{"compound": "SrAs", "space_group": "No. 194", "method": "r2SCAN+rVV10", "V/N [Å³ per atom]": 30}
{"compound": "Si₅N₇", "space_group": "No. 2", "method": "time-dependent r2SCAN", "energy of the dominant peak in the electron energy-loss spectrum from time-dependent DFT [eV]": 24.5}
{"compound": "RbNbMoO6", "space_group": "Ima2", "method": "r2SCAN", "remark": "without LO-TO splitting", "highest phonon wavenumber at q = 0 (without LO–TO splitting) [cm^-1]": 928}
{"compound": "beta-strontium cyanamide", "space_group": "No. 166", "method": "r2SCAN", "high-frequency dielectric constant": 3.02, "lowest zone-center optical phonon frequency [cm^-1]": 205, "highest phonon frequency at Γ with the non-analytical term correction [cm^-1]": 2188}
{"compound": "BeScF₅", "space_group": "No. 82", "system": "temperature: 300", "method": "Boltzmann equation in PET-MAD (on a structure that the potential relaxed and DFT didn't)", "κ-weighted median phonon MFP (MLIP, BTE, 300 K) [nm]": 12.4}
{"compound": "CuTaN2", "space_group": "P21/m", "method": "PBEsol", "remark": "without LO-TO splitting", "highest phonon wavenumber at q = 0 (without LO–TO splitting) [cm^-1]": 780}
{"compound": "NaLaO(OH)₂", "space_group": "No. 69", "method": "HSE06", "theoretical direct band gap [eV]": 4.61, "ρ [g/cm3]": 3.77, "ΔE vs. competing phases [meV atom⁻¹]": 104}
{"compound": "In3AlAsP3", "space_group": "Pmm2", "method": "HSE06", "ΔE vs. competing phases [meV atom⁻¹]": 21}
{"compound": "lithium indium oxide (LiInO₂)", "space_group": "No. 141", "method": "optB86b-vdW", "formation energy [eV atom⁻¹]": -1.9}
{"compound": "proton-ordered ice Ic (water)", "expt.": "H2O (R-3): volume 8.32 Å³/atom (diffraction)", "method": "r2SCAN+rVV10", "V/N [Å³ per atom]": 10}
{"compound": "cesium bifluoride (CsHF₂)", "space_group": "No. 71", "method": "r2SCAN", "magnetic moment [μB per atom]": 0.0}
{"compound": "W₃OsAl₂Si₆", "space_group": "No. 123", "method": "r2SCAN", "formation energy [eV atom⁻¹]": -0.4}
{"compound": "TlSrCuI₄", "space_group": "No. 62", "method": "r2SCAN+rVV10", "ρ [g/cm3]": 5.52, "cohesion energy [eV atom⁻¹]": 3.04}
{"compound": "PbFCl-type barium fluoroiodide", "method": "HSE06", "magnetic moment [μB per atom]": 0.0}
{"compound": "SrCa2N2", "space_group": "P-3m1", "method": "r2SCAN", "ρ [g/cm3]": 3.51, "ΔE vs. competing phases [meV atom⁻¹]": 38}
{"compound": "Sc2Te3", "space_group": "Fddd", "expt.": "Sc2Te3 (phase not stated): density 5.29 g/cm³", "method": "HSE06", "theoretical direct band gap [eV]": 0.69, "ρ [g/cm3]": 5.20, "ΔE vs. competing phases [meV atom⁻¹]": -64}